DFT results

When Nb3Mo3AgAl in R3 is calculated with rSCAN, the electronic density of states near the Fermi level (within about 0.4 eV) is 1.028 states/eV per atom.
We ran HSE12s+SOC on a (110) surface slab of InPt₂Sc (about 7 Å thick, with cadmium in place of the outermost indium) (remark: doubtful) and found that its work function is 4.5 eV.
When AlNiPt₂Co₂ in C2/m is calculated with DFT-HSE06, the magnetic moment per atom is 0.9 Bohr magnetons per atom.
When Rh₂SrAs₂ (001) in P2₁/c (4.2 Å thick film) is calculated with DFT-r2SCAN, the mean NN distance is 2.538 Å, the slab thickness between the outermost nuclei is 3.228 Å and the smallest interatomic separation is 2.346 Å.
We ran DFT-HSE06 on a Co_Ni center in NiPt₃Ti₄Ge₄ in R3m (1 in every 4 substituted) (remark: doubtful: the k-mesh, or the interpolation on it, may be too coarse) and found that its calculated width of the largest electronic gap close to EF is 1.178 eV.
When undoped Sr2V2O7 (P-1) is measured, the band gap is 2.97 eV (powder, UV-visible absorption edge). When Ti substituting for V in Sr2V2O7 in C2/m (1 in 6) is calculated with LDA+U, the calculated width of the largest electronic gap close to EF is 3.405 eV and the calculated electronic gap between occupied and empty levels is 0.191 eV.
When a neutral N interstitial in MgHf3Pd4 in P4/mmm (32-atom cell, from the pure elements) is calculated with DFT-PBEsol, the E_f is -1.8 eV.
When a Cl_Ge center in GeAs₂Te₄ in R3̄m (1 in every 4 substituted) is calculated with r2SCAN+rVV10, the lattice parameter a is 4.124 Å, the c lattice constant is 38.98 Å, the mean dopant–neighbour distance over the 6 closest atoms is 3.061 Å and the relative variation of the volume per atom is -1.483 %.